First-principles data

crystal & space group & case & expt. & method & remark & result \\
\hline
Ir7PtBe2Ga6 intermetallic & P4mm, #99 & - & - & r2SCAN meta-GGA & - & volume 13 Å³ per atom \\
Ta2S (tantalum sulfide) & P4/nmm, #129 & (001)-oriented surface & - & r²SCAN+rVV10 & - & work function 3.9 eV \\
CuGa3Te5 (copper gallium telluride) & P213, #198 & - & - & a learned potential, on slabs that it relaxed and DFT didn't & - & mean surface energy of the equilibrium shape, from slabs that a learned potential relaxed and DFT didn't 0.40 J/m²; share of the equilibrium shape on its main form of face, from slabs that a learned potential relaxed and DFT didn't 77 %; flatness of the equilibrium shape, from slabs that a learned potential relaxed and DFT didn't 1; elongation of the equilibrium shape, from slabs that a learned potential relaxed and DFT didn't 1; sphericity of the equilibrium shape, from slabs that a learned potential relaxed and DFT didn't 0.91 \\
Hg7Be8SnTe16 (mercury beryllium tin telluride) & P-4, #81 & - & - & r²SCAN+rVV10 & - & formation energy -0.3 eV per atom \\
SrLaSc3RuSn2 & P4mm, #99 & - & - & r2SCAN meta-GGA & the magnetic order is undecided & largest atomic moment 0.21 μB; magnetisation 0.04 T; size of the spin polarisation at Fermi level 1 %; lead of parallel spins over the best other order 1 meV per magnetic atom \\
SmZr2N3 & P-3m1 & (0001) surface & - & r2SCAN meta-GGA & - & work function 3.4 eV \\
PtSn4 intermetallic & P3121, #152 & - & PtSn4 (orthorhombic PtSn4 type, Ccce): band gap 0 eV (metallic, no gap) & r2SCAN meta-GGA & - & computed band gap 0.0 eV \\
Ta2NbBi intermetallic & P4/nmm, #129 & (001)-oriented surface & - & RPBE & - & adsorption energy of H by RPBE 0.57 eV \\
Na7GdBe8AlO4(AsO4)7 & C2, #5 & - & - & r2SCAN meta-GGA & - & volume 12 Å³ per atom \\
ScB3C3 & P-62m, #189 & start: r²SCAN & - & GW (G₀W₀@r²SCAN) & - & computed band gap 1.0 eV \\
CaMg4O5 (calcium magnesium oxide) & R-3m, #166 & - & - & r2SCAN meta-GGA & - & net magnetic moment 0.0 μB per atom \\
Be5CN2 & P63mc & - & - & r2SCAN meta-GGA & - & density 2.57 g/cm³; energy above competing phases 79 meV/atom; cohesive energy 5.30 eV/atom \\
LiVO3 (lithium vanadium oxide) & P21/c, #14 & - & - & r²SCAN+U & - & formation energy -2.4 eV per atom \\
Ni3Ga2Al & P-3m1 & (11-20) surface & - & the study of adsorption in the RPA (on RPBE's orbitals and structures) & - & energy of CO on one atom less that at its best other site, in the RPA -0.34 eV \\
NaBa2BiTe (sodium barium bismuth telluride) & P4/nmm, #129 & - & - & HSE06 hybrid DFT & - & computed band gap 0.7 eV \\
LaPtN (lanthanum platinum nitride) & I4/mmm, #139 & - & - & r²SCAN+rVV10 & - & volume 18 Å³ per atom \\
Sc7IrBr12 & R-3 & - & - & r²SCAN+rVV10 & - & formation energy -1.7 eV per atom \\
Sr5Ce2O8 (strontium cerium oxide) & Cmcm, #63 & - & - & HSE06 hybrid DFT & - & computed least direct gap 2.43 eV; computed band gap with spin-orbit coupling 2.25 eV \\
Sc2ZrTe4 & P21/m & - & - & DFT (PBEsol) & - & bulk modulus 52 GPa \\
wurtzite BeTe & - & - & - & the study of doping limits (r²SCAN, against HSE06's band edges) & - & p-type doping limit above the valence-band top -1.03 eV; n-type doping limit below the conduction-band bottom 0.99 eV \\
RbAl3Sb2Te2 & I-4m2, #119 & - & - & HSE06 hybrid DFT & - & computed band gap 1.8 eV \\
BaSrZr2Nb2Ge2O2 & P4/nmm & - & - & r2SCAN meta-GGA & - & volume 19 Å³ per atom \\
La12Cu11CoO36 (lanthanum copper cobalt oxide) & P-1, #2 & - & - & HSE06 hybrid DFT & - & formation energy -2.0 eV per atom \\
NaVN2 (sodium vanadium nitride) & R32, #155 & - & - & HSE06 hybrid DFT & - & computed least direct gap 1.76 eV \\
Cu6BC5N2 & P3m1, #156 & - & - & r²SCAN+rVV10 & - & volume 9 Å³ per atom \\
GdBiO3 & R-3 & - & - & r2SCAN meta-GGA & - & net magnetic moment 0.0 μB per atom \\
ZrPt intermetallic & P4/nmm, #129 & (110)-oriented surface & - & r2SCAN meta-GGA & - & surface energy 1.4 J/m² \\
Ag2MoO5 & P-1 & - & - & r²SCAN+U & - & energy above competing phases 47 meV/atom \\
ScCuSi & Pnma & - & - & r2SCAN meta-GGA & - & formation energy -0.7 eV per atom \\
Hf12HgTl2Pb4B6Bi3 & Pmm2, #25 & - & - & r²SCAN+rVV10 & - & volume 21 Å³ per atom \\
Ba4Ge3O10 & C2/c, #15 & - & - & r2SCAN meta-GGA & - & volume 17 Å³ per atom \\
Ba2SrTeO6(11-1) surface & C2/m, #12 & - & - & HSE06, as a correction to r²SCAN+rVV10 & from the mean of two faces 0.7 eV apart; about 1.3 eV less on a face of like energy & ionisation energy by HSE06 5.60 eV; electron affinity by HSE06 0.18 eV \\